{"compound": "Ge2MnNa2Se6", "space_group": "I4/mcm", "method": "DFT-r2SCAN", "ΔH_f [eV/atom]": -0.76}
{"compound": "cubic cadmium monosulfide", "space_group": "F-43m", "method": "OFR2", "ΔH_f [eV/atom]": -0.71, "measured": "formation enthalpy -147.6 kJ/mol (powder, 298 K, oxide melt drop solution calorimetry)"}